{"compound": "Cs2Pt3S2Se2", "space_group": "Fmm2", "method": "PBEsol", "theoretical band gap [eV]": 1.36}
{"compound": "B2NP", "space_group": "P-6m2", "method": "r2SCAN+rVV10", "theoretical band gap [eV]": 0.54}
{"compound": "ordered Al1.5Ga0.5O3", "space_group": "Cm", "method": "r2SCAN", "theoretical band gap [eV]": 4.76, "measured": "Al1.5Ga0.5O3 (alloy, R-3c): band gap 7.88 eV (film, XPS energy-loss onset)"}
{"compound": "Rb2Hf2O5", "space_group": "P4/mmm", "method": "PBEsol", "theoretical band gap [eV]": 1.86}
{"compound": "MgZn2O3", "space_group": "P3m1", "system": "P3m1 order with 33% unlike pairs", "method": "PBE0", "theoretical band gap [eV]": 3.61, "measured": "MgZn2O3 (alloy, P63mc): band gap 3.99 eV (film, optical transmission)"}
{"compound": "TaReS2Se2", "space_group": "P3m1", "method": "vdW-DF-C09", "theoretical band gap [eV]": 0.00}
{"compound": "ordered CuIn0.5Ga0.5O2", "space_group": "P-3m1", "system": "at 3 GPa", "method": "HSE06", "theoretical band gap [eV]": 1.95}
{"compound": "TaTiSi2", "space_group": "R-3m", "system": "on the lattice of WTiSi2", "method": "PBE", "theoretical band gap [eV]": 0.00}
{"compound": "Ti3ReS5Se3", "space_group": "P3m1", "system": "on the lattice of Mo3ReS5Se3", "method": "HSE06", "theoretical band gap [eV]": 0.00}
{"compound": "BaCa2F6", "space_group": "P-3m1", "system": "P3m1 order with 33% unlike pairs", "method": "PBEsol", "theoretical band gap [eV]": 6.66}
{"compound": "rock-salt scandium(III) nitride", "space_group": "Fm-3m", "method": "HSE06", "theoretical band gap [eV]": 0.91, "measured": "band gap 0.9 eV"}
{"compound": "magnesium monosulfide", "space_group": "F-43m", "method": "r2SCAN", "theoretical band gap [eV]": 4.24}
{"compound": "MgZnO2", "space_group": "Pmn21", "method": "HSE06@PBE", "theoretical band gap [eV]": 3.53, "measured": "MgZnO2 (alloy, P63mc): band gap 4.5 eV (film)"}
{"compound": "gaspéite (nickelous carbonate)", "system": "+1.5% shear strain between [11-20] and [1-100]", "method": "mBJ", "theoretical band gap [eV]": 5.20}
{"compound": "Li2TaNbO6", "space_group": "C2", "method": "PBE", "theoretical band gap [eV]": 3.81}
{"compound": "ordered PbS0.5Se0.5", "space_group": "R3m", "method": "HSE06", "theoretical band gap [eV]": 1.27, "measured": "PbS0.5Se0.5 (alloy, Fm-3m): band gap 0.33 eV (300 K)"}
{"compound": "GeSb2Se2Te2", "space_group": "R3m", "method": "r2SCAN0", "theoretical band gap [eV]": 0.47}
{"compound": "Sb4S3Se3", "space_group": "Pm", "system": "-0.5% uniaxial strain along [010]", "method": "r2SCAN", "theoretical band gap [eV]": 1.11, "measured": "Sb4S3Se3 (alloy, Pnma): band gap 1.33 eV (nanostructure, optical absorption)"}
{"compound": "ordered Sn0.2Ge0.8Se0.4Te0.6", "space_group": "I4mm", "method": "HSE06", "theoretical band gap [eV]": 0.57}
{"compound": "PdNi", "space_group": "R-3m", "system": "-0.75% biaxial strain in the (0001) plane", "method": "PBE", "theoretical band gap [eV]": 0.00}
{"compound": "ordered GaP0.375As0.625", "space_group": "P2", "system": "-2.25% uniaxial strain along [100]", "method": "HSE06@PBE", "theoretical band gap [eV]": 1.72}
{"compound": "silver monoiodide", "space_group": "Fm-3m", "method": "GW (G0W0@PBE)", "theoretical band gap [eV]": 1.66, "measured": "AgI (wurtzite, P63mc): band gap 2.8 eV (300 K)"}
{"compound": "ordered Ta0.5Nb0.5P", "space_group": "Pc", "method": "HSEsol", "theoretical band gap [eV]": 0.00}
{"compound": "SnSiO4", "space_group": "Cmmm", "system": "-1% biaxial strain in the (001) plane", "method": "PW91", "theoretical band gap [eV]": 2.17}